Simulation summary

PBEsol run on SnGeO4 [Cmmm], -1.5% biaxial strain in the (010) plane (remark: doubtful: the result may owe much to the strain of another method's geometry) finished: calculated Eg^dir = 0.956 eV
HSE06 run on SnZrSr2O6 [I4/m] finished: calculated Eg^dir = 5.964 eV
PBE run on Hf3SrO6 [R32] (remark: doubtful: the gap is so narrow that the bands may be crossed or inverted) finished: calculated Eg^dir = 0.220 eV
r2SCAN run on GaIn2As3 [P3m1] (remark: doubtful: the gap is so narrow that the bands may be crossed or inverted) finished: calculated Eg^dir = 0.038 eV
GW (G₀W₀@PBE) run on ordered Mg0.5Zn0.5S0.5Se0.5 [P3m1] finished: calculated Eg^dir = 2.958 eV
HSE06 run on TlKCl2 [P-3m1], lattice parameters set to KTlBr2 values finished: calculated Eg^dir = 4.540 eV
PBEsol run on Pb2ZrSnO6 [P4mm], -1.5% biaxial strain in the (100) plane finished: calculated Eg^dir = 2.520 eV
HSE06@PBE run on ordered GaAs0.5P0.5 [Cm], -2% [001] uniaxial strain finished: calculated Eg^dir = 1.560 eV [expt.: GaAs0.5P0.5 (alloy, F-43m): smallest direct gap 2.04 eV (polycrystal, 1e+17 carriers per cm³, 300 K, electroreflectance)]
PBE run on CuGaCl4 [Cmmm] (remark: doubtful: the gap is so narrow that the bands may be crossed or inverted) finished: calculated Eg^dir = 0.147 eV
PBEsol run on γ-Si3N4 [Fd-3m] finished: calculated Eg^dir = 3.315 eV [expt.: band gap 4.8 eV (cubic spinel, powder, soft X-ray absorption and emission spectroscopy)]
HSE06@PBE run on ordered GeS0.25Se0.5Te0.25 [Pm], +4.5% [010] uniaxial strain finished: calculated Eg^dir = 0.824 eV
PBE run on o-HfO2 [Pca21] finished: calculated Eg^dir = 4.649 eV [expt.: HfO2 (phase not stated): smallest direct gap 5.9 eV]
HSE06@PBE run on 8H-SiC [P63mc], +1% uniaxial strain along [1-100] finished: calculated Eg^dir = 3.851 eV [expt.: unstrained SiC (3C, F-43m): smallest direct gap 6.0 eV (298 K)]
HSE03 run on VTaO5 [C2/m], (001)-plane biaxial strain: +2% finished: calculated Eg^dir = 2.503 eV
r2SCAN run on ordered InSbS1.5Se1.5 [R3m], under an applied pressure of 1 GPa finished: calculated Eg^dir = 1.014 eV
HSE06@PBE run on TaO2H [P4/mmm] finished: calculated Eg^dir = 2.788 eV
r2SCAN run on Si3Ge2Sn [Imm2], +2.4% biaxial (001) strain at constant perpendicular cell length finished: calculated Eg^dir = 0.270 eV
optB88-vdW run on AsTaF8 [Cmmm], under an applied pressure of 1 GPa finished: calculated Eg^dir = 2.839 eV
PBEsol run on HfC [R3m], +2.4% biaxial strain in the (11-20) plane, other dimensions held finished: calculated Eg^dir = 0.580 eV
PBE+D2 run on ordered MgSn0.5Si0.5N2 [I-4] finished: calculated Eg^dir = 2.499 eV
HSE06@PBE run on ordered Ge0.5Si0.5C [P-6m2], +1% [0001] uniaxial strain finished: calculated Eg^dir = 2.339 eV
HSE06@PBE run on chalcopyrite MgSiP2 finished: calculated Eg^dir = 1.935 eV [expt.: band gap 2.34 eV (chalcopyrite, UV-vis-NIR transmittance)]
HSE03 run on RhLiO2 [R-3m], lattice parameters set to LiCoO2 values finished: calculated Eg^dir = 3.437 eV
HSE06@PBE run on MoWSe4, sheet finished: calculated Eg^dir = 2.134 eV